## Pt5S3Se5Te2 in No. 156, -1% (0001) biaxial strain
r2SCAN+D3(BJ) results
unit-cell edge length a: 3.694 Å
unit-cell parameter c: 26.78 Å
calculated density: 9.034 g/cm3
mean NN distance: 2.495 Å
smallest first-neighbour distance of platinum: 2.433 Å
largest Pt–ligand distance in the first coordination shell: 2.621 Å

## RbF2 in No. 139, under uniaxial strain of +1% in the [100] direction
DFT-PBEsol results
mean atomic volume: 18.6 Å³/atom

## BaNb2O6 in No. 123
LAK results
remark: doubtful: it includes the strain energy of another functional's geometry
E_f: -3.00 eV per atom

## sphalerite (ZnS), -1% (110) biaxial strain
Stillinger-Weber (force field) results
E(ε) − E(0): 1.267 meV/atom
⟨σ∥⟩ (tension positive): -1.071 GPa

## Hf2CrN3 in Immm, +1.5% biaxial strain in the (001) plane, other dimensions held
r2SCAN+rVV10 results
DOS within ~0.2 eV of EF: 0.252 states/eV per atom
spin polarization near the Fermi level: -6.02 %
largest local magnetic moment (spin contribution): 2.772 μ_B

## CrB-type YGe in No. 63
rev-vdW-DF2 results
mean atomic volume: 22.6 Å³/atom

## Pb5STe4 in No. 160
DFT (LDA) results
remark: without LO-TO splitting
highest phonon wavenumber at q = 0 (without LO–TO splitting): 220 cm⁻¹

## TaW2MoAs4 in No. 25
SCAN results
E_f: -0.11 eV per atom

## In2AlP2As in P3m1
PET-MAD-S 1.6 (machine-learned potential) results
C44: 28.38 GPa
ν (Hill average): 0.289
Vickers hardness HV from an empirical formula: 4.872 GPa
longitudinal sound velocity vl (polycrystalline): 4.971 km s⁻¹
polycrystalline shear wave velocity: 2.709 km s⁻¹
θD^el: 308.6 K

## Mn2YBiO6 in R3
DFT-HSE06 results
total magnetic moment per atom: 0.80 μ_B/atom

## NaSmO2 in I41/amd
SevenNet-l3i5 (machine-learned potential) results
mean atomic volume: 15.1 Å³/atom

## YLuGe2O7 in No. 5
DFT-r2SCAN results
remark: doubtful: the cell and its end members may not have kept one structure
energy relative to the composition-weighted average of Lu2Ge2O7 and Y2Ge2O7 in their C2/m forms: -2.792 meV/atom

## Ti2Ge5C7 in R3m, -2.4% biaxial strain in the (0001) plane
DFT-HSE06 results
calculated Eg^dir: 2.101 eV

## Fe7Al2 in No. 164, under 9 GPa pressure
SCAN+rVV10 results
total magnetic moment per atom: 1.84 μ_B/atom

## LiTaNb2O8 in No. 8
DFT-PBEsol results
bulk modulus B: 124 GPa

## Ga2S2Te in I41md, +1.5% biaxial strain in the (110) plane, other dimensions held
DFT-PBEsol results
static k value: 9.4

## Na2Al2S3Se in No. 5
DFT-PBEsol results
polycrystalline shear modulus in the Voigt-Reuss-Hill approximation: 11.15 GPa
Hill-averaged Young's modulus: 30.17 GPa
ν (Hill average): 0.353
longitudinal sound velocity vl (polycrystalline): 4.450 km s⁻¹
polycrystalline shear wave velocity: 2.123 km s⁻¹

## Y2CN2O2 in P63/mmc
mBEEF results
remark: doubtful: it includes the strain energy of another functional's geometry
E_f: -2.46 eV per atom

## HgSc2Se4 in No. 111
DFT-PBEsol results
directionally averaged hole effective mass (harmonic mean): 1.253 m_e
polycrystalline shear modulus in the Voigt-Reuss-Hill approximation: 8.23 GPa
Hill-averaged Young's modulus: 22.31 GPa
C11: 32.45 GPa
C12: 24.33 GPa

## AlGa3P2Sb2 in No. 5
DFT-r2SCAN results
static k value: 13.2

## CaCdCu4O6 in Pmm2, +3% biaxial strain in the (100) plane
HSE12s results
DOS within ~0.4 eV of EF: 0.214 states/eV per atom
E(ε) − E(0): 7.849 meV/atom
⟨σ∥⟩ (tension positive): 3.399 GPa

## YTaN2O in No. 26
DFT-HSE06 results
calculated band gap: 2.48 eV
observed: YTaN2O (alloy, Pnma): band gap 2.1 eV (diffuse reflectance)

## vacancy-ordered double perovskite Rb2SnCl6 in Fm-3m
PBEsol+SOC results
E_f: -1.56 eV per atom
observed: formation enthalpy -1529 kJ/mol (single crystal, 298 K)

## Mg3Zn2STe4 in No. 8
DFT-HSE06 results
mean atomic volume: 29.4 Å³/atom